formula, symmetry, case, observed, method, remark, result
AsAuTe4, C2/m, external pressure of 3 GPa, -, PET-OMat-S (machine-learned potential), -, lowest optical phonon at the zone centre (negative if imaginary) 45.25 cm⁻¹
CaLa2Te3, P-3m1, sheared by +5.4% between the [0001] and [1-100] axes, -, LDA, -, theoretical band gap 0.0 eV
Nb2Ti2C3, R3m, on the lattice of Nb2V2C3, -, HSE06, -, theoretical band gap 0.0 eV
In5As4Sb, R3m, -0.75% uniaxial strain along [11-20], -, r2SCAN, -, volume 30 Å³/atom
Ga4SnO8, C2/m, -, -, r2SCAN, -, static dielectric constant 10
iodine trifluoride, Cmc21, -, -, DD-r2SCANH, -, theoretical smallest direct gap 4.917 eV
Bi3ClO4, P4/mmm, -, -, r2SCAN, -, lowest optical phonon at the zone centre (negative if imaginary) 53.99 cm⁻¹; mean electronic relative permittivity 5.675; long-wavelength refractive index (mean over directions) 2.382
BaGaPdZn, R3m, -, -, HSE06, -, density of states within about 0.2 eV of the Fermi level 0.431 states/eV per atom; mean Fermi velocity 6.701 10⁵ m/s
ordered Sn0.25Ge0.125Si0.625, Cmm2, -, -, LDA, doubtful: the gap is so narrow that the bands may be inverted, hole mass (harmonic mean over directions) 0.173 m_e
chalcopyrite zinc tin phosphide, -, -, "a = 5.65, c = 11.3 Å, density = 4.53 g/cm³ (chalcopyrite, from lattice constants)", r2SCAN, -, lattice constant a 5.650 Å; lattice constant c 11.33 Å; density 4.519 g/cm³; mean distance to the nearest neighbour 2.415 Å; shortest distance from Zn to its first shell of neighbours 2.380 Å; longest distance from Zn to its first shell of neighbours 2.380 Å
In5GaP4Sb2, C222, "+1% uniaxial strain along [010], other dimensions held", -, LDA, -, "energy relative to the unstrained cell 0.672 meV/atom; uniaxial stress, positive in tension 0.798 GPa"
CuTi2Sb3, P-4m2, -, volume = 22.18 Å³/atom (diffraction), PET-OMAD-S (machine-learned potential), -, volume 19 Å³/atom